DFT results

CaCoF6 (R-3m) was studied in r2SCAN+rVV10, where its volume equals 11 Å³/atom.
MgHfAg4 (Cmmm) was studied in DFT (PBEsol), where its volume equals 18 Å³/atom.
GeSiC2 (P-4m2) (at a pressure of 10 GPa) was studied in MACE-MPA-0+D3(BJ) (machine-learned potential), where its volume equals 11 Å³/atom.
Within PET-MAD-S 1.6 (machine-learned potential), GaAlBP3 (Imm2) is found to have a volume of 17 Å³/atom.
Experiment gives TlAgSe (Pnma) a volume of 25.11 Å³/atom (diffraction). TlAgSe (P4/nmm) was studied in SG4, where its volume equals 24 Å³/atom.
WCo3In2 (P4/mmm) was studied in PET-OMat-S (machine-learned potential), where its volume equals 15 Å³/atom.
Within r2SCAN meta-GGA, Li3LuSc2Te6 (P-31m) is found to have a volume of 27 Å³/atom.
In2AlPSb2 (P1) was studied in r2SCAN meta-GGA, where its volume equals 30 Å³/atom.
Within r2SCAN meta-GGA, YScV2O8 (I-4) (+1.5% (001) biaxial strain) is found to have a volume of 11 Å³/atom.
Sn2GeSi (Pmm2) (+0.75% (001) biaxial strain) was studied in GFN1-xTB (tight binding), where its volume equals 28 Å³/atom.
TiNbGe2Si2 (C2) was studied in r2SCAN+rVV10+SOC, where its volume equals 15 Å³/atom.
Within r2SCAN meta-GGA, Na2TlBiI4Br2 (P1) is found to have a volume of 40 Å³/atom.
Measurements on unstrained CuO (C2/c) find a volume of 10.11 Å³/atom (diffraction). CuO (F-43m) (+1.2% [110] uniaxial strain) was studied in MACE-MPA-0 (machine-learned potential), where its volume equals 12 Å³/atom.
Rb2AuCuSe2 (C2/m) was studied in DFT (PBEsol), where its volume equals 33 Å³/atom.
Within DFT (PBEsol), FrBiF6 (R-3) (remark: doubtful: two programs disagree under PBEsol) is found to have a volume of 20 Å³/atom.
Pb4S3Te (C2/m) was studied in r2SCAN+rVV10+SOC, where its volume equals 28 Å³/atom.
Within r2SCAN+rVV10, TiTaNbRu3 (P4mm) is found to have a volume of 15 Å³/atom.
Heusler Co2MnGa (+4.5% [111] uniaxial strain) was studied in PET-OMat-S (machine-learned potential), where its volume equals 12 Å³/atom.
Ca2Y4SO7 (R3m) was studied in SevenNet-0 (machine-learned potential), where its volume equals 17 Å³/atom.
RbCdAs (P4/nmm) was studied in r2SCAN meta-GGA, where its volume equals 30 Å³/atom.
Within BLYP, Hf2OSe (P63/mmc) is found to have a volume of 16 Å³/atom.
Nd2PtCu (Amm2) was studied in r2SCAN meta-GGA, where its volume equals 24 Å³/atom.
In the lab, FeGa (R-3m) shows a volume of 13.33 Å³/atom (diffraction). FeGa (Cmcm) was studied in DFT-LDA (remark: not the ground state), where its volume equals 12 Å³/atom.
Within HSE06 hybrid DFT, K2SnMg2Te4 (C2/m) is found to have a volume of 35 Å³/atom.